Simulation summary

| crystal | symmetry | system | theory | remark | result | experiment |
|---|---|---|---|---|---|---|
| TiSeS4 | P2/m | -1.2% biaxial strain in the (100) plane | TASK | - | median energy of the optical transitions 2.978 eV | - |
| ReNb | No. 65 | - | WC | - | density of states within about 0.2 eV of the Fermi level 0.584 states/eV per atom; mean Fermi velocity 7.060 10⁵ m/s | - |
| C<sub>10</sub>H<sub>12</sub>O<sub>8</sub> | No. 2 | at 3 GPa | r2SCAN+D3(BJ) | - | longest distance from C to its first shell of neighbours 1.489 Å; change in volume -13.12 % | - |
| Ni<sub>2</sub>CuPt<sub>12</sub> | No. 87 | - | GGA-PBEsol | - | density 19.60 g/cm³; mean distance to the nearest neighbour 2.680 Å; lattice constant a 6.076 Å; lattice constant c 11.57 Å; mean distance from the Cu site to its 12 nearest neighbours 2.719 Å | - |
| ZrNiO<sub>3</sub> | No. 148 | - | SCAN | - | largest spin moment on one atom 1.690 μB | - |
| RhGdP | No. 109 | - | PBEsol+U+SOC | - | density of states within about 0.2 eV of the Fermi level 0.507 states/eV per atom; largest spin moment on one atom 6.868 μB; largest orbital moment on one atom, in size 0.007 μB | - |
| B1 cadmium oxide | - | (001)-plane biaxial strain: +1.6% | GGA-PBEsol | - | density of states within about 0.2 eV of the Fermi level 0.188 states/eV per atom; mean Fermi velocity 2.348 10⁵ m/s; energy relative to the unstrained cell 3.906 meV/atom; mean in-plane stress, positive in tension 2.961 GPa | - |
| MoWS<sub>3</sub>Se | - | two-dimensional structure, +2% in-plane uniaxial strain perpendicular to the shortest lattice vector | HSE06 hybrid DFT | doubtful | ionization potential 6.31 eV | - |
| C<sub>2</sub>H<sub>5</sub>SbO<sub>2</sub> | No. 1 | at 4 GPa | DFT-LDA | - | volume 9.2 Å³ per atom | - |
| ordered MnSn<sub>0.5</sub>Ge<sub>0.5</sub> | No. 107 | biaxially strained by +3% in the (001) plane, cell otherwise fixed | HSE06 hybrid DFT | - | calculated band gap 0.00 eV | - |
| Co4RuAl3 | P4mm | - | r2SCAN+SOC | - | calculated band gap 0.00 eV | - |
| Hf3TiCu6 | Amm2 | on the lattice of Hf3TiPt6 | DFT-LDA | - | density of states within about 0.2 eV of the Fermi level 0.929 states/eV per atom; spin polarisation near the Fermi level 0.30 %; largest spin moment on one atom 0.217 μB | - |
| Ni<sub>4</sub>TiHfSi<sub>4</sub> | No. 65 | - | MACE-MPA-0 (machine-learned potential) | - | energy of formation -0.73 eV per atom | - |
| MnCoNi2 | C2/m | - | PET-OMat-S (machine-learned potential) | - | volume 11.3 Å³ per atom | - |
| RuBaAs | No. 129 | - | r2SCAN+D3(BJ) | - | calculated band gap 0.00 eV | - |
| Zr4TiCrN6 | C2/m | - | HSE06 hybrid DFT | - | energy of formation -1.41 eV per atom | - |
| ZnAu<sub>2</sub>GeS<sub>2</sub>Se<sub>2</sub> | No. 42 | - | r2SCAN meta-GGA | doubtful | lattice constant c 11.85 Å | - |
| MgCoIrSn | F-43m | on the lattice of MgRuIrSn | optB88-vdW | - | net moment 0.12 μB per atom | - |
| VTeS | No. 10 | ferromagnetic | HISS | - | calculated band gap 0.00 eV | - |
| Al<sub>4</sub>NiCoAg<sub>2</sub> | No. 99 | - | r2SCAN meta-GGA | - | net moment 0.09 μB per atom | - |
| Ta4Ir5As5 | I-4 | - | HSE06 hybrid DFT | - | calculated smallest direct gap 1.519 eV | - |
| VPtS3Se | P3m1 | spins alternating (0001) planes | rev-vdW-DF2 | - | density of states within about 0.4 eV of the Fermi level 0.455 states/eV per atom; largest spin moment on one atom 1.109 μB; energy relative to the ferromagnetic start 0.12 meV per V atom | - |
| CHN<sub>5</sub>O<sub>3</sub> | No. 9 | - | HSE06+D3 | - | volume 11.3 Å³ per atom | volume = 11.22 Å³/atom (173 K, diffraction) |
| WNbSe<sub>4</sub> | No. 8 | same cell size and shape as NbWS<sub>4</sub> | rev-vdW-DF2 | - | density of states within about 0.2 eV of the Fermi level 0.528 states/eV per atom | - |
| Ag<sub>3</sub>CuLaSi<sub>2</sub> | No. 38 | (001)-plane biaxial strain: +1.5% | r2SCAN meta-GGA | - | volume 18.4 Å³ per atom | - |
| MoHfS<sub>3</sub>Te | No. 156 | same cell size and shape as HfZrS<sub>3</sub>Te | r2SCAN+rVV10 | - | calculated band gap 0.00 eV | - |
| full-Heusler SnNi<sub>2</sub>Hf | - | - | HSE06 hybrid DFT | - | volume 15.1 Å³ per atom | volume = 15.19 Å³/atom (diffraction) |
| Cu<sub>3</sub>Ag | No. 59 | - | MS-B86bl | doubtful: it includes the strain energy of another functional's geometry | energy of formation 0.05 eV per atom | - |
| C<sub>6</sub>HBr<sub>2</sub>N<sub>3</sub>O<sub>6</sub> | No. 5 | - | rMGGAC | - | calculated smallest direct gap 3.090 eV | - |
| ZrS3 | Cmcm | - | TPSS | - | calculated smallest direct gap 1.084 eV | ZrS3 (ZrSe3 type, P21/m): smallest direct gap = 2.57 eV (single crystal, E perpendicular to b, optical absorption) |
| A15 PtMo<sub>3</sub> | No. 223 | - | mBEEF | - | volume 15.1 Å³ per atom | volume = 15.50 Å³/atom (diffraction) |
| LiYO<sub>2</sub> | No. 194 | - | r2SCAN meta-GGA | - | calculated smallest direct gap 3.890 eV | - |